Calculated properties

Q: What does r2SCAN meta-GGA give for In6MoO12 (R-3)?
A: The total magnetic moment per atom is 0.00 μB/atom.

Task: estimate the HSE06 hybrid DFT result for Cs2TlCuGeTe4 (P212121).
Answer: calculated E_g 1.22 eV

Task: estimate the r2SCAN meta-GGA result for Pr3Tm (Pm-3m).
Answer: V/N 34.7 Å³/atom

Task: estimate the r²SCAN+rVV10 result for CdIn2SnP4 (P-42m).
Answer: shear modulus 32 GPa and elastic modulus (E) 84 GPa

Q: What does DFT (PBEsol) give for LiGaTi2O6 (C2/m)?
A: The shear modulus is 65 GPa and the elastic modulus (E) is 165 GPa.

Task: estimate the r²SCAN+U result for sodium iron phosphate (Pnma).
Answer: density 3.72 g cm⁻³ and decomposition energy ΔE_d (compound minus competing phases) -38 meV/atom
In experiments on it, the density is 3.64 g/cm³ (marićite, calculated from X-ray cell).

Task: estimate the r²SCANh result for CdZnSi2As4 (I-4).
Answer: total magnetic moment per atom 0.00 μB/atom

Task: estimate the r2SCAN meta-GGA result for the (110) surface of Ta3Re (P4/mmm).
Answer: work function 4.72 eV

Task: estimate the DD-r²SCANH with spin-orbit coupling result for Tl2GeS4 (P21/c).
Answer: calculated E_g 2.74 eV

Task: estimate the r²SCAN, harmonic result for Co5CdIn10 (P2/m).
Answer: lowest zone-center optical phonon frequency from r2SCAN (imaginary modes shown as negative) 27 cm-1, highest q = 0 phonon frequency from the analytic part of the r2SCAN dynamical matrix 257 cm-1, DFT (r2SCAN) frequency of the lowest-lying period-doubling lattice mode (imaginary taken as negative) -106 cm-1, frequency of the most unstable phonon mode from r2SCAN (negative, or 0 if all modes are stable) -106 cm-1 and upper limit of the r2SCAN phonon spectrum 264 cm-1

Q: What does r²SCAN, from the optical spectrum give for LiMg4Cd4 (P-3m1)?
A: The free-carrier plasma energy is 6.72 eV.

Task: estimate the HSE06 with spin-orbit coupling where it matters, averaged at 300 K result for alpha-lead(II) oxide (P4/nmm).
Answer: direction-averaged hole mass from HSE06 1.68 m0

Q: What does r²SCAN, with a core hole give for Sc2PdSi3 (P63/mmc)?
A: The average Pd 3d5/2 binding energy (core-hole method) is 337.55 eV and the largest Pd 3d5/2 core-level shift between any two sites is 0.00 eV.

Task: estimate the r2SCAN meta-GGA result for the (0 0 1) Fe4Al3 surface (I4/mmm).
Answer: surface energy γ 1.33 J m⁻²

Q: What does r2SCAN meta-GGA give for NaBi4Mg2O4F9 (Cmc21)?
A: The CBM effective mass is 0.67 m0.

Q: What does r2SCAN meta-GGA give for MgZr2N3 (Pnma)?
A: The width of the transparency window above the lowest plasmon is 0.82 eV, the width of the hyperbolic energy window is 0.00 eV, the C* (CIE L*C*h) is 39, the lightness in CIE L*a*b* colour space is 47, the a* is 39 and the b* is 0.0.

Task: estimate the HSE06 hybrid DFT result for Cu4TiTeSe3 (R3m).
Answer: calculated E_g 1.90 eV

Q: What does HSE06+D3 give for 2H-molybdenum disulfide (P63/mmc) (temperature: 300)?
A: The κ_ph at 300 K along the most thermally conductive direction, from the BTE at the HSE06 level is 113.73 W m⁻¹ K⁻¹, the average isotopically pure lattice thermal conductivity at 300 K (BTE, HSE06) is 96.11 W m⁻¹ K⁻¹, the relative contribution of four-phonon processes to the scattering of heat-carrying modes at 300 K, from the Boltzmann transport equation with HSE06 is 1.5 %, the cutoff MFP giving half of the total lattice thermal conductivity at 300 K by the BTE with the HSE06 hybrid functional is 161.8 nm, the lattice thermal conductivity κ_a at 300 K (Boltzmann transport, HSE06 hybrid functional) is 113.73 W m⁻¹ K⁻¹ and the b-axis lattice thermal conductivity at 300 K (HSE06, phonon BTE) is 113.73 W m⁻¹ K⁻¹.
Experimentally, MoS2 (P63/mmc) has a thermal conductivity of 110 W/(m K) (in the basal plane, 295 K, time-resolved magneto-optic Kerr effect).

Task: estimate the r²SCAN+rVV10 result for defect chalcopyrite zinc indium telluride.
Answer: V/N 33.4 Å³/atom

Task: estimate the HSE06 hybrid DFT result for BaZn4Sc2O8 (P2/m).
Answer: calculated min. direct gap 3.93 eV

Task: estimate the r2SCAN meta-GGA result for CsFe4Se4 (Amm2).
Answer: density 4.61 g cm⁻³, decomposition energy ΔE_d (compound minus competing phases) 19 meV/atom and energy of cohesion 3.90 eV per atom

Task: estimate the r2SCAN meta-GGA result for Ba2SnTaO6 (Fm-3m).
Answer: largest site-resolved magnetic moment 0.13 μB, saturation magnetisation μ_0M_s 0.00 T and energy change from FM to the most stable non-FM ordering -13 meV per magnetic atom

Q: What does r²SCAN+rVV10 give for Gd2CoIrB4 (P21/m)?
A: The calculated E_g is 0.15 eV.

Q: What does Boltzmann equation in PET-MAD, on a structure that the potential relaxed and DFT didn't give for Tl2Sc2TeSe3 (R3m) (temperature: 300)?
A: The mean lattice thermal conductivity κ_L at 300 K (BTE, machine learning potential) is 1.17 W m⁻¹ K⁻¹, the phonon thermal conductivity in the direction of highest conductivity at 300 K from Boltzmann transport calculations with an ML potential is 1.46 W m⁻¹ K⁻¹, the lattice contribution to the thermal conductivity at 300 K, minimized over direction (Boltzmann equation, ML interatomic potential) is 0.60 W m⁻¹ K⁻¹, the lattice thermal conductivity anisotropy ratio κ_max/κ_min at 300 K (BTE, machine-learned potential) is 2.43, the isotopically pure mean κ_L at 300 K (MLIP, BTE) is 1.18 W m⁻¹ K⁻¹ and the phonon ⟨Γ/ω⟩ at 300 K (MLIP, BTE) is 4.30 %.